DFT results

K2AgGaCl6 in Fm-3m, -1.5% biaxial strain in (111), no Poisson relaxation by HSE06@PBE → calculated minimum direct energy gap 2.013 eV
Tm3Ni4Ge4 in Immm by DFT-PBE → lattice parameter along the a axis 3.737 Å, lattice constant b 4.105 Å, lattice parameter c 24.30 Å
MoIrSi in F-43m by DFT (LDA) (remark: without LO-TO splitting) → highest-frequency Γ mode without LO–TO splitting 298 cm^-1
Cs2TiCl6 (cesium titanium(IV) chloride) in Fm-3m by DFT-PBEsol → lowest Γ-point phonon frequency excluding acoustic modes (imaginary reported as negative) 49.27 cm^-1, mean high-frequency relative permittivity 3.326, zero-frequency electronic refractive index (directional average) 1.824, signed birefringence (nε − nω) 0.000
Mg3FeSi2O8 in Pmc21 by revPBE → calculated E_gap 0.43 eV
WS2 (tungsten(IV) sulfide), 2D form by rev-vdW-DF2 → E_vac − E_VBM 5.89 eV
Ta3Nb4P7 in C2/m by DFT-PBEsol → heat of formation -0.67 eV per atom
TaNbO5 in Pmc21, -1.5% biaxial strain in the (010) plane by DFT-r2SCAN → longest O bond length in the first coordination shell 1.921 Å
CoMnO3 in R-3 by PET-OMat-S (machine-learned potential) → mean atomic volume 10.1 Å³/atom
BiSbSeTe2, 2D form by WC → E_vac − E_VBM 4.45 eV
Mg2SSe in R3m by PET-OMAD-S (machine-learned potential) → bulk modulus K 50 GPa
BaNi2P2O8 in R-3, +1% biaxial strain in the (10-10) plane by SevenNet-0 (machine-learned potential) → mean atomic volume 12.7 Å³/atom [experiment: unstrained BaNi2P2O8 (R-3): volume = 11.98 Å³/atom (173 K, diffraction)]
SnSi2Ge3 in Cm, Cm configuration by DFT-PBEsol (remark: doubtful: it includes the strain energy of another functional's geometry) → energy relative to the ordered Imm2 structure 15.35 meV atom⁻¹
Ag2Nb3S6Te in Amm2 by DFT (LDA) → mean atomic volume 18.6 Å³/atom
TlAlF4 (thallium tetrafluoroaluminate) in P4/mmm by DFT-PBEsol → lowest Γ-point phonon frequency excluding acoustic modes (imaginary reported as negative) 10.14 cm^-1, mean high-frequency relative permittivity 2.828
antiperovskite ZnCo3C by DFT-PBEsol → stiffness matrix element C44 97.64 GPa, largest local spin magnetic moment μ_spin 0.368 μ_B, ν_VRH 0.283, longitudinal sound speed in the polycrystalline material 7.022 km s⁻¹, isotropic aggregate VS 3.863 km s⁻¹, elastic-constant Debye temperature TD 594.8 K
ZrMoS4, 2D form, +2.4% equibiaxial in-plane strain by DFT-PBEsol → E_vac − E_VBM 6.24 eV
Ti3Ta2Nb3C4 in P3m1, ε_biax = +1.2% in the (0001) plane by vdW-DF2 → density of states N(E) averaged over approximately EF ± 0.4 eV 0.729 states/eV per atom
ordered W0.75Mo0.25O2 in P-6m2 by DFT-PBEsol → average electron effective mass 0.62 m₀
La2Ti2O7 (lanthanum dititanate) in Cmc21, ε_biax = -2.25% in the (001) plane by DFT-PBE → direction-averaged hole mass mh (harmonic mean) 2.961 m₀, strain energy 8.525 meV atom⁻¹, ⟨σ∥⟩ (tension positive) -4.634 GPa
Sn2C3Si3 in P3m1 by SevenNet-l3i5 (machine-learned potential) (remark: doubtful: it relaxed to a cell whose proportions differ from the given one's by over 8%) → GH 54.75 GPa, Young's modulus (Voigt–Reuss–Hill average) 140.3 GPa, stiffness matrix element C11 215.5 GPa, stiffness matrix element C12 96.19 GPa, stiffness matrix element C13 54.25 GPa, stiffness matrix element C33 150.0 GPa
Y2O3 (yttrium sesquioxide) in R-3c by SevenNet-0 (machine-learned potential) (remark: without LO-TO splitting) → highest-frequency Γ mode without LO–TO splitting 557 cm^-1 [experiment: Y2O3 (Ia-3): highest zone-centre phonon = 592 cm⁻¹ (powder, Raman)]
ordered ZnS0.875Se0.125 in Pm, uniaxially strained by -1.5% along [010] by DFT-PBE → mean atomic volume 20.5 Å³/atom
Ag2ZnO2 in P21/c, ε_biax = +2% in the (100) plane by PET-OMat-S (machine-learned potential) → strain energy 3.891 meV atom⁻¹, ⟨σ∥⟩ (tension positive) 2.077 GPa